Calculated properties

Q: What does DFT (r2SCAN) give for Ba2Ru (P63mc, No. 186) (remark: doubtful: two programs disagree under PBEsol)?
A: The lattice constant c is 11.29 Å.

Q: What does hybrid DFT (HSE06) give for calcium nitride (Ca3N2) (P-3m1, No. 164) (+2.4% biaxial strain in the (10-10) plane)?
A: The lattice constant c is 6.790 Å, the volumetric mass density is 2.799 g cm⁻³, the average nearest-neighbor distance is 2.381 Å, the min. Ca–1NN distance is 2.323 Å, the maximum first-shell Ca–neighbour separation r_max is 2.819 Å and the relative change in the (10-10) interplanar spacing is -2.577 %.
Measurements on unstrained Ca3N2 (cubic, Ia-3) find a density of 2.63 g/cm³ (X-ray).

Q: What does DFT (r2SCAN) give for ScZrRuCo (P4mm, No. 99) (-1.2% biaxial strain in the (100) plane)?
A: The lattice constant c is 6.232 Å, the volumetric mass density is 7.725 g cm⁻³, the average nearest-neighbor distance is 2.731 Å, the min. Co–1NN distance is 2.710 Å, the maximum first-shell Co–neighbour separation r_max is 3.226 Å and the relative change in the (100) interplanar spacing is 0.685 %.

Q: What does DFT (r2SCAN) give for CuAl2-type Ta2Ni (-2% biaxial strain in the (100) plane)?
A: The lattice constant c is 4.745 Å, the volumetric mass density is 15.40 g cm⁻³, the average nearest-neighbor distance is 2.521 Å, the min. Ta–1NN distance is 2.596 Å, the maximum first-shell Ta–neighbour separation r_max is 3.346 Å and the relative change in the (100) interplanar spacing is 1.862 %.
When unstrained Ta2Ni (I4/mcm) is measured, a = 6.216, c = 4.872 Å (diffraction).

Q: What does hybrid DFT (HSE06) give for Ga2MoWO8F2 (P-4m2) (+1.6% uniaxial strain along [100])?
A: The lattice constant c is 4.007 Å, the volumetric mass density is 5.227 g cm⁻³, the average nearest-neighbor distance is 1.808 Å, the min. F–1NN distance is 1.939 Å, the maximum first-shell F–neighbour separation r_max is 2.069 Å and the mean strain normal to the load axis is -0.501 %.

Q: What does DFT (r2SCAN) give for famatinite Cu3SbS4 (-2% uniaxial strain along [100])?
A: The lattice constant c is 10.83 Å, the volumetric mass density is 4.744 g cm⁻³, the average nearest-neighbor distance is 2.303 Å, the min. Cu–1NN distance is 2.283 Å, the maximum first-shell Cu–neighbour separation r_max is 2.293 Å and the mean strain normal to the load axis is 0.785 %.
Measurements on unstrained Cu3SbS4 (famatinite, I-42m) find a density of 4.66 g/cm³. Measurements on unstrained Cu3SbS4 (tetragonal famatinite, I-42m) find a = 5.384, c = 10.762 Å (ceramic, 300 K, powder XRD).

Task: estimate the DFT (r2SCAN) result for YCo2P2 (I4/mmm, No. 139) (-2.4% biaxial strain in the (100) plane).
Answer: lattice constant c 9.123 Å, volumetric mass density 6.724 g cm⁻³, average nearest-neighbor distance 2.337 Å, min. Co–1NN distance 2.186 Å, maximum first-shell Co–neighbour separation r_max 2.233 Å and relative change in the (100) interplanar spacing 1.306 %

Q: What does DFT (r2SCAN) give for BaV2PdO8 (P-3, No. 147) (-1% biaxial strain in the (11-20) plane)?
A: The lattice constant c is 7.341 Å, the volumetric mass density is 4.687 g cm⁻³, the average nearest-neighbor distance is 1.823 Å, the min. V–1NN distance is 1.653 Å, the maximum first-shell V–neighbour separation r_max is 1.734 Å and the relative change in the (11-20) interplanar spacing is 0.619 %.

Q: What does DFT (r2SCAN) give for 2H-barium nickelate (P63/mmc, No. 194) (-0.75% biaxial strain in the (10-10) plane)?
A: The lattice constant c is 4.743 Å, the volumetric mass density is 6.200 g cm⁻³, the average nearest-neighbor distance is 2.053 Å, the min. Ba–1NN distance is 2.811 Å, the maximum first-shell Ba–neighbour separation r_max is 3.000 Å and the relative change in the (10-10) interplanar spacing is 0.458 %.
Experimentally, unstrained BaNiO3 (hexagonal BaNiO3 type, P63/mmc) has c = 4.832 Å (hexagonal indexing of powder pattern uncertain).

Q: What does DFT (r2SCAN) give for Sc2S (P4/nmm) (+0.75% biaxial strain in the (100) plane)?
A: The lattice constant c is 9.244 Å, the volumetric mass density is 3.262 g cm⁻³, the average nearest-neighbor distance is 2.553 Å, the min. Sc–1NN distance is 2.543 Å, the maximum first-shell Sc–neighbour separation r_max is 2.597 Å and the relative change in the (100) interplanar spacing is -0.572 %.

Task: estimate the r2SCAN+D3(BJ) result for BaPbI (R-3m, No. 166) (+2% uniaxial strain along [11-20]).
Answer: lattice constant c 36.76 Å, volumetric mass density 5.928 g cm⁻³, average nearest-neighbor distance 3.314 Å, min. Ba–1NN distance 3.419 Å, maximum first-shell Ba–neighbour separation r_max 3.546 Å and mean strain normal to the load axis -0.781 %

Q: What does hybrid DFT (HSE06) give for rutile tin dioxide (+2% biaxial strain in the (100) plane)?
A: The lattice constant c is 3.252 Å, the volumetric mass density is 6.844 g cm⁻³, the average nearest-neighbor distance is 2.059 Å, the min. O–1NN distance is 2.059 Å, the maximum first-shell O–neighbour separation r_max is 2.080 Å and the relative change in the (100) interplanar spacing is -2.513 %.
In experiments on unstrained SnO2 (tetragonal, P42/mnm), a = 4.737, c = 3.185 Å and the density is 7 g/cm³.

Task: estimate the DFT (r2SCAN) result for TiPdGe (P-62m, No. 189) (+0.5% uniaxial strain along [11-20]).
Answer: lattice constant c 3.705 Å, volumetric mass density 8.068 g cm⁻³, average nearest-neighbor distance 2.563 Å, min. Ge–1NN distance 2.478 Å, maximum first-shell Ge–neighbour separation r_max 2.726 Å and mean strain normal to the load axis -0.176 %
When unstrained TiPdGe (P-62m) is measured, a = 6.603, c = 3.7 Å (293 K, diffraction).

Task: estimate the DFT (r2SCAN) result for w-aluminum nitride (-2.4% biaxial strain in the (10-10) plane).
Answer: lattice constant c 4.856 Å, volumetric mass density 3.389 g cm⁻³, average nearest-neighbor distance 1.865 Å, min. N–1NN distance 1.865 Å, maximum first-shell N–neighbour separation r_max 1.876 Å and relative change in the (10-10) interplanar spacing 1.514 %
In experiments on unstrained AlN (cph, P63mc), a = 3.11, c = 4.965 Å. In experiments on unstrained AlN (hexagonal, P63mc), the density is 3.26 g/cm³ (theoretical).

Task: estimate the DFT (r2SCAN) result for Ti2AlN (P63/mmc, No. 194) (-1% uniaxial strain along [1-100]).
Answer: lattice constant c 13.64 Å, volumetric mass density 4.371 g cm⁻³, average nearest-neighbor distance 2.255 Å, min. Ti–1NN distance 2.066 Å, maximum first-shell Ti–neighbour separation r_max 2.077 Å and mean strain normal to the load axis 0.200 %
As measured, unstrained Ti2AlN (P63/mmc) has a = 2.989, c = 13.614 Å (powder). As measured, unstrained Ti2AlN (hexagonal H phase, P63/mmc) has a density of 4.31 g/cm³ (298 K, calculated from lattice parameters).

Task: estimate the DFT (r2SCAN) result for MnFeZn4 (P4/mmm) (+0.8% uniaxial strain along [100]).
Answer: lattice constant c 11.06 Å, volumetric mass density 7.544 g cm⁻³, average nearest-neighbor distance 2.653 Å, min. Mn–1NN distance 2.698 Å, maximum first-shell Mn–neighbour separation r_max 2.732 Å and mean strain normal to the load axis -0.233 %

Task: estimate the DFT (r2SCAN) result for Ni3Sn (P63/mmc, No. 194) (-0.8% biaxial strain in the (10-10) plane).
Answer: lattice constant c 4.175 Å, volumetric mass density 9.855 g cm⁻³, average nearest-neighbor distance 2.526 Å, min. Sn–1NN distance 2.603 Å, maximum first-shell Sn–neighbour separation r_max 2.633 Å and relative change in the (10-10) interplanar spacing 0.691 %
Experimentally, unstrained Ni3Sn (hexagonal, P63/mmc) has a = 5.286, c = 4.249 Å.

Q: What does DFT (r2SCAN) give for CaRu2GeAs (I4mm, No. 107) (+0.5% biaxial strain in the (100) plane)?
A: The lattice constant c is 10.15 Å, the volumetric mass density is 7.156 g cm⁻³, the average nearest-neighbor distance is 2.586 Å, the min. Ge–1NN distance is 2.422 Å, the maximum first-shell Ge–neighbour separation r_max is 2.711 Å and the relative change in the (100) interplanar spacing is -0.347 %.

Q: What does DFT (r2SCAN) give for hexagonal LiO (P63/mmc) (+0.8% biaxial strain in the (10-10) plane)?
A: The lattice constant c is 7.641 Å, the volumetric mass density is 2.379 g cm⁻³, the average nearest-neighbor distance is 1.785 Å, the min. Li–1NN distance is 1.950 Å, the maximum first-shell Li–neighbour separation r_max is 2.136 Å and the relative change in the (10-10) interplanar spacing is -0.390 %.
In experiments on unstrained LiO (P63/mmc), the density is 2.3 g/cm³. In experiments on unstrained LiO (P63/mmc), a = 3.183, c = 7.726 Å (diffraction).

Task: estimate the DFT (r2SCAN) result for β-tin (I41/amd, No. 141) (+2.4% biaxial strain in the (100) plane).
Answer: lattice constant c 3.272 Å, volumetric mass density 7.037 g cm⁻³, average nearest-neighbor distance 3.051 Å, min. Sn–1NN distance 3.051 Å, maximum first-shell Sn–neighbour separation r_max 3.272 Å and relative change in the (100) interplanar spacing -3.086 %
Experimentally, unstrained Sn (white tin, I41/amd) has a = 5.82, c = 3.17 Å (298 K) and a density of 7.3 g/cm³ (293 K).

Task: estimate the DFT (r2SCAN) result for Sc3CoAl3Ge2 (P-62m, No. 189) (+1.5% biaxial strain in the (10-10) plane).
Answer: lattice constant c 4.026 Å, volumetric mass density 4.519 g cm⁻³, average nearest-neighbor distance 2.592 Å, min. Al–1NN distance 2.530 Å, maximum first-shell Al–neighbour separation r_max 2.677 Å and relative change in the (10-10) interplanar spacing -0.784 %

Task: estimate the hybrid DFT (HSE06) result for BeCu2Cl4 (I-42m, No. 121) (at 4 GPa) (remark: doubtful: two programs disagree under PBEsol).
Answer: lattice constant c 9.734 Å

Task: estimate the hybrid DFT (HSE06) result for rubidium cadmium chloride (RbCdCl3) (P63/mmc, No. 194) (+0.75% biaxial strain in the (10-10) plane).
Answer: lattice constant c 6.611 Å, volumetric mass density 3.307 g cm⁻³, average nearest-neighbor distance 2.840 Å, min. Cl–1NN distance 2.638 Å, maximum first-shell Cl–neighbour separation r_max 2.643 Å and relative change in the (10-10) interplanar spacing -0.464 %

Task: estimate the DFT (r2SCAN) result for layered lithium niobite (-2% biaxial strain in the (10-10) plane).
Answer: lattice constant c 10.23 Å, volumetric mass density 5.939 g cm⁻³, average nearest-neighbor distance 2.074 Å, min. Li–1NN distance 2.060 Å, maximum first-shell Li–neighbour separation r_max 2.107 Å and relative change in the (10-10) interplanar spacing 0.773 %
Experimentally, unstrained LiNbO2 (hexagonal, P63/mmc) has a = 2.906, c = 10.447 Å (X-ray powder diffraction).